Computed values

Crystal & Symmetry & Case & Functional & Remark & Result & lab value \\
\hline
ordered Zr0.5Hf1.5Ta & P4/mmm & - & r²SCAN & - & near-Fermi-level density of states (DOS, window half-width ≈ 0.2 eV) 1.664 states/eV per atom; polarization-averaged intraband plasma energy 5.703 eV; Drude ħω_p (ab-plane component) 6.484 eV; c-axis Drude plasma frequency 3.672 eV; mean ρ_0 × λ over crystal directions 6.299 10⁻¹⁶ Ω m²; bulk resistivity × MFP, basal plane 4.830 10⁻¹⁶ Ω m² & - \\
La4CdNiO4 & Cmmm & - & r²SCAN & doubtful: the cell and its end members may not have kept one structure & enthalpy of mixing ΔH_mix from the I4/mmm end members La2CdO2 and La2NiO2 16.20 meV/atom & - \\
Ti & P6/mmm & -2.4% uniaxial strain along [1-100] & GGA-PBEsol & without LO-TO splitting & highest phonon wavenumber at q = 0 (without LO–TO splitting) 225 cm⁻¹ & - \\
Co2AlSi2 & P-3m1 & - & PET-OMat-S (machine-learned potential) & - & lowest ω_opt(Γ) (< 0 if imaginary) 199.2 cm⁻¹ & - \\
Hf2CoSn3 & Cmmm & - & r²SCAN & without LO-TO splitting & highest phonon wavenumber at q = 0 (without LO–TO splitting) 215 cm⁻¹ & - \\
TiCo2Al2 & I4/mmm & - & EAM (force field) & - & lowest ω_opt(Γ) (< 0 if imaginary) 105.8 cm⁻¹ & - \\
stannite Ag2ZnSnS4 & - & +0.5% biaxial strain in the (110) plane & PET-OMAD-S (machine-learned potential) & - & E_strain 0.381 meV/atom; mean biaxial stress (tension positive) 0.525 GPa & - \\
MgZn4S3Te2 & Imm2 & -2% uniaxial strain along [100] & RS-DDH & - & calculated band-gap energy 1.95 eV & - \\
Zn2LaPtGa & I4mm & - & HSE & doubtful: it includes the strain energy of another functional's geometry & formation enthalpy -0.72 eV/atom & - \\
IrN2 & Pnnm & - & r²SCAN & - & lowest ω_opt(Γ) (< 0 if imaginary) 169.6 cm⁻¹ & - \\
ZrGeO4 & Cmmm & - & TPSS & - & V/N 11.4 Å^3/atom & ZrGeO4 (I41/a): volume = 10.41 Å³/atom (diffraction) \\
TiIrCu & I4mm & - & GGA-PBEsol & - & calculated band-gap energy 0.00 eV & - \\
Sn4SSeTe2 & R3m & +1.2% biaxial strain in the (11-20) plane & GGA-PBEsol & - & lowest ω_opt(Γ) (< 0 if imaginary) -30.54 cm⁻¹ & - \\
InGa3AsP3 & R3m & - & HSE12 & - & calculated minimum direct band gap 1.915 eV & - \\
BaZnOTe & Cmcm & - & GGA-PBEsol & without LO-TO splitting & highest phonon wavenumber at q = 0 (without LO–TO splitting) 558 cm⁻¹ & - \\
In2Ga2PSbN2 & Pm & - & PET-OMat-S (machine-learned potential) & - & bulk modulus B_0 75 GPa & - \\
Ta4GaC2P & P-6m2 & - & r²SCAN & - & formation enthalpy -0.73 eV/atom & - \\
Cu2CaSiSe4 & I-42m & - & r²SCAN & - & m_e* 0.18 m₀ & - \\
SrCaBi2O6 & R3 & -2.25% biaxial strain in the (10-10) plane & HLE16 & - & calculated minimum direct band gap 2.384 eV & - \\
Pd3Pt3GeSi2 & P-6 & - & r²SCAN & - & room-temperature resistivity 23.0 μΩ-cm & - \\
ordered Si0.5Ge0.25Sn0.25 & R3m & +0.8% biaxial strain in the (0001) plane & PET-MAD-S 1.6 (machine-learned potential) & - & V/N 24.4 Å^3/atom & - \\
YPtGe & P63mc & - & GGA-PBEsol & - & formation enthalpy -1.11 eV/atom & - \\
Zn2SnSiO6 & R3 & - & HSE & - & V/N 10.2 Å^3/atom & - \\
Pb2Sb2STe4 & R3m & - & rVV10 & - & calculated band-gap energy 0.34 eV & - \\
Hf3PtS7Te & R3m & - & MACE-MPA-0 (machine-learned potential) & - & lowest ω_opt(Γ) (< 0 if imaginary) 43.90 cm⁻¹ & - \\
HfIrCu & Cmcm & -2.25% biaxial strain in the (010) plane & r²SCAN & without LO-TO splitting & highest phonon wavenumber at q = 0 (without LO–TO splitting) 258 cm⁻¹ & - \\
MgFe2O3 & C2/m & at 3 GPa & optB88-vdW & not the ground state & net magnetic moment μ 0.00 μB per atom & - \\
AlB3P2As2 & Cmm2 & - & r²SCAN & - & V/N 14.9 Å^3/atom & - \\
Ti2Nb4CN5 & P3m1 & - & TM & doubtful: it includes the strain energy of another functional's geometry & formation enthalpy -1.17 eV/atom & - \\
Co2HfSi2 & I4/mmm & -1.5% biaxial strain in the (100) plane & GGA-PBEsol & - & V/N 12.8 Å^3/atom & - \\
CaGa2Si2 & P63/mmc & - & HSE & - & calculated band-gap energy 0.00 eV & - \\
WAs2 & P-6m2 & - & HSE & - & formation enthalpy -0.06 eV/atom & - \\